First-principles data

compound & space group & system & functional & remark & result & experiment \\
\hline
PdTl2F5 & P4/mmm & - & r2SCAN & - & E_f -1.77 eV/atom & - \\
W₂VSnTe₈ & P3m1 & - & PET-OMat-S (machine-learned potential) & doubtful: it includes the strain energy of another functional's geometry & E_f 0.02 eV/atom & - \\
Ti₃NbCu₂ & P4/mmm & -1.2% biaxial strain in the (100) plane & PBEsol & - & lattice constant c 8.863 Å; density 6.761 g/cc; average nearest-neighbour interatomic distance 2.673 Å; minimum distance from Ti to its nearest neighbors 2.632 Å; largest Ti–ligand distance in the first coordination shell 3.229 Å; strain along the (100) plane normal 2.243 % & - \\
PbSnTe2 & P-1 & C2/m order & rev-vdW-DF2 & - & relative energy E_rel (reference: Amm2 ordering) 0.919 meV/atom & - \\
zinc polonide (ZnPo) & P6₃mc & +1% biaxial strain in the (0001) plane & BLYP & - & volume per atom 35.8 Å3/atom & unstrained ZnPo (F-43m): volume 31.39 Å³/atom (diffraction) \\
L21 TiCo₂Al & - & +3% uniaxial strain along [001] & HSE06 & doubtful & N(E) within ~0.2 eV of EF 0.202 states/eV per atom; spin polarisation in the vicinity of the Fermi level 97.54 %; maximum atom-resolved spin moment 1.096 μB & unstrained TiCo2Al (Fm-3m): ordered moment 0.35 μB (for Co) \\
SrCuMnGe₂ & I-4m2 & - & SCAN & doubtful: it includes the strain energy of another functional's geometry & E_f -0.46 eV/atom & - \\
Fe₂Pd₃Ni₃ & Pmmm & -3% biaxial strain in the (001) plane, other dimensions held & vdW-DF & - & magnetic moment per atom 1.12 μB per atom & - \\